First-principles data

Measurements on AgCuS (Cmcm) find a volume of 18.00 Å³/atom (diffraction). copper silver sulfide (Cmcm) was studied in DFT-PBE, where its average volume per atom equals 19 Å³ per atom. Within rev-vdW-DF2, Mo3WS12 (P4) is found to have an average volume per atom of 24 Å³ per atom. Within PBE+D3(BJ), W2S3Se (Pm) is found to have an average volume per atom of 18 Å³ per atom. Within PET-OMAD-S (machine-learned potential), K2AgSbCl6 (Fm-3m) is found to have an average volume per atom of 29 Å³ per atom. In2AlNSb2 (I-4m2) was studied in PET-OMAD-S (machine-learned potential), where its average volume per atom equals 25 Å³ per atom. Experimentally, SrMg2 (P63/mmc) has a volume of 31.40 Å³/atom (diffraction). SrMg2 Laves phase was studied in DFT-PBE, where its average volume per atom equals 31 Å³ per atom. Within SevenNet-0 (machine-learned potential), PtNiCuAl2 (P3m1) is found to have an average volume per atom of 15 Å³ per atom. Within MACE-MPA-0 (machine-learned potential), Sn2GeSiO8 (Imm2) is found to have an average volume per atom of 11 Å³ per atom. Within DFT-PBE, DyLaRu6B3C (P-6m2) is found to have an average volume per atom of 13 Å³ per atom. When AgCrSe2 (R3m) is measured, the volume is 20.66 Å³/atom (4 K, diffraction). silver chromium diselenide (R3m) was studied in SevenNet-l3i5 (machine-learned potential), where its average volume per atom equals 22 Å³ per atom. HfSeTe (P3m1) was studied in PBE+D3(BJ), where its average volume per atom equals 26 Å³ per atom. Within PET-OMAD-S (machine-learned potential), In3As2Sb (Imm2) is found to have an average volume per atom of 30 Å³ per atom. Within PET-OMat-S+D3(BJ) (machine-learned potential), In4SbAs2P (P-42m) is found to have an average volume per atom of 29 Å³ per atom. Within DFT-PBEsol, TiSiGe (C2/m) is found to have an average volume per atom of 15 Å³ per atom. Experimentally, FeO (R-3m) has a volume of 10.05 Å³/atom (10 K, diffraction). Within DFT-PBEsol, FeO (P42/mmc) (remark: not the ground state) is found to have an average volume per atom of 10 Å³ per atom. Within MACE-MPA-0 (machine-learned potential), ScAlN2 (P-4m2) is found to have an average volume per atom of 13 Å³ per atom.